Calculated properties

crystal, space group, measured, theory, result
C15H14CoN2O4, "P-1, No. 2", -, r²SCAN+rVV10, shear modulus 10.0 GPa; Young's modulus 25.9 GPa; Poisson ratio 0.30; density 1.69 g/cm³; hydrostatic bulk modulus 15.0 GPa; universal anisotropy index 9.0
SnGa4Pt3La2, "P-4m2, No. 115", -, r2SCAN meta-GGA, reflectance (450 nm) 50 %; reflectance (550 nm) 50 %; reflectance (633 nm) 56 %; reflectance (650 nm) 57 %
FePd5Cu6, Immm, -, r2SCAN meta-GGA, states at the Fermi level per eV per atom of its element (Fe 3d) 1.46; states at the Fermi level per eV per atom of its element (Pd 4d) 0.31; states at the Fermi level per eV per atom of its element (Cu 3d) 0.19
Ga2AuMg8, "C2/m, No. 12", -, r2SCAN meta-GGA, states at the Fermi level per eV per atom of its element (Au 5d) 0.037; states at the Fermi level per eV per atom of its element (Ga 4s) 0.048; states at the Fermi level per eV per atom of its element (Ga 4p) 0.58
ZnCs2Br4, "Pnma, No. 62", volume 38.24 Å³/atom (diffraction), r²SCAN+rVV10, volume 36.8 Å³ per atom
CaAg6Sn2, P4/mmm, -, r2SCAN meta-GGA, absorption of a small sphere in water (400 to 700 nm) 20 μm²/μm³; absorption of a small sphere in water (700 to 1350 nm) 6.6 μm²/μm³
CrPSe4, P-1, -, r²SCAN+rVV10, Curie Weiss temperature 150 K
DyWO4Br, P-1, -, r2SCAN meta-GGA, elastic constant (C24) 2.6 GPa; elastic constant (C25) -0.8 GPa; elastic constant (C26) 3.4 GPa; elastic constant (C34) 4.1 GPa; elastic constant (C35) 4.0 GPa; elastic constant (C36) 0.6 GPa